First-principles data

[PET-OMAD-S (machine-learned potential)] HfCaO2F2 (R3m): cell volume per atom = 12 A^3/atom
[PBEsol] cubic barium zirconate: cell volume per atom = 15 A^3/atom; vs lab value: volume = 14.73 Å³/atom (diffraction)
[PBE+U] Ba3Ni2O5F2 (I4/mmm): cell volume per atom = 15 A^3/atom
[rigid-ion Morse (force field)] titanium orthosilicate (P2): cell volume per atom = 16 A^3/atom
[PBEsol] zinc silicon nitride (P3m1): cell volume per atom = 11 A^3/atom
[BLYP+D3] ZnSnSb2 (I-42d), -0.8% uniaxial strain along [001]: cell volume per atom = 33 A^3/atom
[PET-OMAD-S+D3(BJ) (machine-learned potential)] ScAlO3 (R32), -2% uniaxial strain along [0001]: cell volume per atom = 10 A^3/atom; vs lab value: unstrained ScAlO3 (Pnma): volume = 9.30 Å³/atom (diffraction)
[PBEsol] CoNi7SiGe7 (Cm): cell volume per atom = 13 A^3/atom
[PET-OMat-S (machine-learned potential)] Cr4MgO8 (F-43m), +0.5% biaxial strain in the (001) plane: cell volume per atom = 12 A^3/atom
[PBE] AlGaIn2O6 (Cm), +2.4% uniaxial strain along [100]: cell volume per atom = 12 A^3/atom
[SevenNet-0+D3(BJ) (machine-learned potential)] ZrAl2BaO6 (R32): cell volume per atom = 11 A^3/atom
[PET-MAD-S 1.6+D3(BJ) (machine-learned potential)] SiSe2 (Ibam): cell volume per atom = 28 A^3/atom; vs lab value: volume = 28.28 Å³/atom (diffraction)
[PET-OMat-S (machine-learned potential)] Ga3InSb4 (Amm2), at 2 GPa: cell volume per atom = 30 A^3/atom
[PBE+U] hafnium germanate (P-42_1m): cell volume per atom = 11 A^3/atom; vs lab value: HfGeO4 (I41/a): volume = 10.34 Å³/atom (diffraction)
[PET-OMAD-S (machine-learned potential)] mercury (P6/mmm) (remark: doubtful: it relaxed to a cell whose proportions differ from the given one's by over 8%): cell volume per atom = 24 A^3/atom; vs lab value: Hg (P21/c): volume = 45.13 Å³/atom (diffraction)
[GFN1-xTB (tight binding)] Pb5SeTe4 (R-3m), -4.5% uniaxial strain along [11-20]: cell volume per atom = 29 A^3/atom
[PBEsol] RbCsCl2 (P-3m1): cell volume per atom = 38 A^3/atom
[r²SCAN] Pb2Rh3Se2 (R-3m): cell volume per atom = 20 A^3/atom
[PBE] PtCu (Pm-3m): cell volume per atom = 14 A^3/atom
[PBEsol] VW2Ge2Si4 (C2/m): cell volume per atom = 14 A^3/atom
[PET-MAD-S 1.6+D3(BJ) (machine-learned potential)] GaInSSe (P-6m2), -2% biaxial strain in the (0001) plane: cell volume per atom = 24 A^3/atom
[PET-OMat-S (machine-learned potential)] ZrFe2BaO6 (R3): cell volume per atom = 13 A^3/atom
[LDA] Co4SiGe3 (Pm): cell volume per atom = 12 A^3/atom
[SevenNet-l3i5 (machine-learned potential)] Cu5AgI6 (Pm), +0.75% uniaxial strain along [010]: cell volume per atom = 29 A^3/atom